Computed values

[DFT-PBEsol] tetragonal Hf1 Mn1 Ru1 Ti1 in P4mm, No. 99: volume = 15 Å3/atom
[SevenNet-0 (machine-learned potential)] layered hexagonal MgMoN2, -4.5% biaxial strain in the (10-10) plane: volume = 9 Å3/atom; vs observed: unstrained MgMoN2 (P63/mmc): volume = 9.68 Å³/atom (298 K, diffraction)
[r²SCAN+D3(BJ)] orthorhombic Ba2 Bi2 Mg1 in Cmc21, No. 36: volume = 40 Å3/atom
[DFT-HSE06] triclinic Al1 Ga1 In2 Se2 Te2 in P1, No. 1: volume = 30 Å3/atom
[DFT-PBEsol] Ga3AlN3As in Cm: volume = 13 Å3/atom
[DFT-r2SCAN] tetragonal La1 Pd1 Si1 Zn2 in I4mm, No. 107: volume = 19 Å3/atom
[DFT-r2SCAN] orthorhombic Ag1 Al4 Ir2 Ni1 in Cmmm, No. 65: volume = 14 Å3/atom
[DFT-PBEsol] tetragonal Al5 Cd1 Pt1 in P4/mmm, No. 123: volume = 18 Å3/atom
[DFT-r2SCAN] rhombohedral Be1 Cd4 Te5 in R3m, No. 160, -1% uniaxial strain along [0001]: volume = 33 Å3/atom
[DFT-r2SCAN] orthorhombic In2 La3 in Immm, No. 71: volume = 32 Å3/atom
[HSE12s] tetragonal Pd1 V2 in P4/nmm, No. 129, at 2 GPa: volume = 13 Å3/atom
[SevenNet-l3i5 (machine-learned potential)] zinc-blende AlP in F-43m: volume = 21 Å3/atom
[DFT (LDA)] ZnTe in F-43m, +2.25% biaxial strain in the (111) plane: volume = 28 Å3/atom; vs observed: unstrained ZnTe (F-43m): volume = 28.22 Å³/atom (diffraction)
[PET-OMat-S (machine-learned potential)] trigonal Cl6 Pb1 Rb1 Sb1 in P312, No. 149, at 1 GPa: volume = 34 Å3/atom
[PET-MAD-S 1.6 (machine-learned potential)] tetragonal As2 Ba1 Hf2 in I4/mmm, No. 139: volume = 26 Å3/atom
[BEEF-vdW] orthorhombic Ga1 La1 O1 S2 in Pbcm, No. 57: volume = 19 Å3/atom